DFT results

| Formula | Space group | Method | Volume per atom [A^3/atom] | observed |
|---|---|---|---|---|
| monoclinic ThZr2GeO8 | Cm | r2SCAN meta-GGA | 12.2 | - |
| cubic TiMnCoGe | F-43m | r2SCAN meta-GGA | 12.0 | - |
| rhombohedral In2Sn2Sb3 | R-3m | rev-vdW-DF2 | 29.2 | - |
| tetragonal GeSe2 | I41/acd | HSE06+D3 | 25.9 | - |
| rhombohedral Lu3InO6 | R-3 | r2SCAN meta-GGA | 13.7 | - |
| orthorhombic BaPrCuS3 | Cmcm | r2SCAN+rVV10 | 24.4 | - |
| rhombohedral InSnS2 | R-3m | DFT (PBEsol) | 22.7 | - |
| Li4Tl3Pb | I4/mmm | r2SCAN meta-GGA | 21.1 | - |
| cubic ZnS | - | r2SCAN meta-GGA | 19.6 | volume = 19.09 Å³/atom (diffraction) |
| (H3O)NO3 | R3 | r2SCAN+rVV10 | 8.8 | (H3O)NO3 (Pna21): volume = 9.20 Å³/atom (diffraction) |
| cubic Pm3S4 | I-43d | r2SCAN+rVV10 | 21.9 | - |
| trigonal MgZr2H6 | P-3m1 | r2SCAN meta-GGA | 9.0 | - |